DFT results

Within PET-MAD-S 1.6 (machine-learned potential), trilead tetraoxide (Pbam) (ε_[100] = -0.5%, uniaxial) is found to have a volume of 16.9 Å³/atom. Measurements on unstrained Pb3O4 (P42/mbc) find a volume of 18.20 Å³/atom (293 K, diffraction).
Ru2Cu3 (R-3m) was studied in DFT (PBEsol) (remark: without LO-TO splitting), where its top optical phonon equals 265 cm-1.
InSbSe2 (R-3m) was studied in PET-OMat-S (machine-learned potential), where its elastic constant C44 equals 27.70 GPa, its Poisson's ratio (Hill average) equals 0.327, its longitudinal speed of sound in a polycrystal equals 3.377 km/s, its transverse speed of sound in a polycrystal equals 1.711 km/s and its elastic Debye temperature equals 187.8 K.
Within DFT (PBEsol), Ag2GeS3 (Cc) (+3% biaxial strain in (001), no Poisson relaxation) is found to have a mean distance to the nearest neighbour of 2.345 Å, a shortest distance from Ag to its first shell of neighbours of 2.510 Å and a longest distance from Ag to its first shell of neighbours of 2.622 Å.
Al2SbBi (P-4m2) (lattice fixed to that of Ga2SbBi) was studied in DFT-LDA, where its theoretical smallest direct gap equals 0.807 eV.
Within r2SCAN meta-GGA, Ba2LaTaO6 (C2/m) (ε_[100] = +1%, uniaxial) is found to have a volume of 16.3 Å³/atom.
Ca2Ag2STeF2 (P4mm) was studied in r2SCAN+rVV10, where its elastic Debye temperature equals 301.2 K.
Within B3LYP, ordered In0.875Ga0.125P0.25As0.75 (Pmm2) (under biaxial strain of +2% in the (001) plane) is found to have a theoretical band gap of 0.58 eV.
wurtzite InSb (P63mc) (-1.2% uniaxial strain along [0001]) was studied in MS-PBEl, where its energy relative to the unstrained cell equals 0.960 meV/atom and its uniaxial stress, positive in tension equals -0.684 GPa.
PtCu (Pm-3m) was studied in MEAM (force field), where its energy relative to the Pmmn structure equals 139.7 meV/atom.
SrCuMnGe2 (I-4m2) was studied in DFT (PBEsol), where its density equals 6.310 g/cm³, its mean distance to the nearest neighbour equals 2.622 Å, its lattice constant a equals 4.209 Å, its lattice constant c equals 10.44 Å and its mean distance from the Cu site to its 4 nearest neighbours equals 2.463 Å.
C3I3N3 (R-3c) (at 1.5 GPa) was studied in rVV10, where its mean electron mass equals 0.95 m_e.
Within r2SCAN+SOC, Rb4NiO4 (C2/m) is found to have a largest spin moment on one atom of 0.962 μB and a largest orbital moment on one atom, in size of 0.084 μB.
LiGaC4N4 (P-43m) was studied in HSE06 hybrid DFT, where its elastic constant C44 equals 5.84 GPa, its Poisson's ratio (Hill average) equals 0.428, its longitudinal speed of sound in a polycrystal equals 4.651 km/s, its transverse speed of sound in a polycrystal equals 1.650 km/s and its elastic Debye temperature equals 202.6 K.
TiNiSi3 (Cmmm) was studied in DFT (PBEsol), where its density of states within about 0.2 eV of the Fermi level equals 0.286 states/eV per atom, its shear modulus (Hill average) equals 80.16 GPa, its Young's modulus (Hill average) equals 204.5 GPa, its Poisson's ratio (Hill average) equals 0.276, its longitudinal speed of sound in a polycrystal equals 7.561 km/s and its transverse speed of sound in a polycrystal equals 4.207 km/s.
La3Si2 (P4/mbm) was studied in N12, where its density of states within about 0.2 eV of the Fermi level equals 1.053 states/eV per atom.